Simulation summary

At the GGA-PBE level, monoclinic tungsten aluminum boride WAlB$_{3}$ (No. 8) (at the lattice parameters of CrAlB$_{3}$) shows a density of states within about 0.2 eV of the Fermi energy of 0.094 states/eV per atom.
According to LDA, monoclinic silver indium tin antimonide Ag$_{3}$In$_{3}$SnSb (No. 6) (-1.2% equibiaxial strain in (010)) has a density of states within about 0.2 eV of the Fermi energy of 0.350 states/eV per atom, an E(ε) − E(0) of 0.954 meV atom⁻¹ and a mean in-plane stress (negative in compression) of -0.755 GPa.
According to rSCAN, orthorhombic barium strontium ruthenium oxide BaSrRu$_{2}$O$_{6}$ (No. 38) (-0.5% equibiaxial strain in (010)) has a density of states within about 0.2 eV of the Fermi energy of 0.535 states/eV per atom.
At the GGA-PBE level, hexagonal strontium silver gold antimonide Sr$_{2}$AgAuSb$_{2}$ (No. 187) (at the lattice parameters of Sr$_{2}$AgAuBi$_{2}$) shows a density of states within about 0.2 eV of the Fermi energy of 0.039 states/eV per atom.
According to LDA, tetragonal Sc$_{2}$Ni$_{2}$Sn intermetallic (No. 127) has a density of states within about 0.2 eV of the Fermi energy of 0.685 states/eV per atom.
According to GGA-PBEsol, cubic gold bromide AuBr (No. 225) has a density of states within about 0.2 eV of the Fermi energy of 0.438 states/eV per atom and an average Fermi velocity of 5.090 10⁵ m/s.
According to r²SCAN, CrB2 (P6/mmm) (on the lattice of MoB2) has a density of states within about 0.2 eV of the Fermi energy of 0.344 states/eV per atom, an average Fermi velocity of 4.098 10⁵ m/s, a spin polarization P close to the Fermi level of 48.84 % and a largest single-site spin moment (m$_{max}$) of 2.428 μB. When unstrained CrB2 (hexagonal C32 (AlB2-type), P6/mmm) is measured, the ordered moment is 0.5 μB (single crystal, for Cr, neutron scattering).
According to GGA-PBEsol, orthorhombic vanadium tin sulfide VSnS$_{4}$ (No. 65) has a density of states within about 0.2 eV of the Fermi energy of 0.405 states/eV per atom, a spin polarization P close to the Fermi level of 65.65 % and a largest single-site spin moment (m$_{max}$) of 1.079 μB.
At the GGA-PBE level, tetragonal WSi$_{2}$ (No. 139) (+2% biaxial (001) strain at constant perpendicular cell length) shows a density of states within about 0.2 eV of the Fermi energy of 0.093 states/eV per atom, an E(ε) − E(0) of 16.64 meV atom⁻¹ and a mean in-plane stress (negative in compression) of 9.671 GPa.
According to r²SCAN, tetragonal Ag$_{6}$InSn intermetallic (No. 123) (-4.5% equibiaxial strain in (001)) has a density of states within about 0.2 eV of the Fermi energy of 0.283 states/eV per atom.
At the GGA-PBEsol level, a sheet of GaSb (remark: doubtful) shows a density of states within about 0.2 eV of the Fermi energy of 0.193 states/eV per atom.
According to GGA-PBE, Cu2SnP2Cl2 (Fmm2) has a density of states within about 0.2 eV of the Fermi energy of 0.335 states/eV per atom.
At the r²SCAN level, rocksalt HfC (-3% biaxial (001) strain at constant perpendicular cell length) shows a density of states within about 0.2 eV of the Fermi energy of 0.121 states/eV per atom.
According to GGA-PBEsol, AlBNSb (Cm) (-0.75% uniaxial strain along [010]) has a density of states within about 0.2 eV of the Fermi energy of 0.286 states/eV per atom.
At the MS2 level, tetragonal TaRuCu$_{2}$ intermetallic (No. 123) shows a density of states within about 0.2 eV of the Fermi energy of 0.555 states/eV per atom and an average Fermi velocity of 3.816 10⁵ m/s.
According to AM05, trigonal SnGe$_{6}$Pb (No. 156) (+2.25% equibiaxial strain in (0001)) has a density of states within about 0.2 eV of the Fermi energy of 0.104 states/eV per atom and a mean in-plane stress (negative in compression) of 2.242 GPa.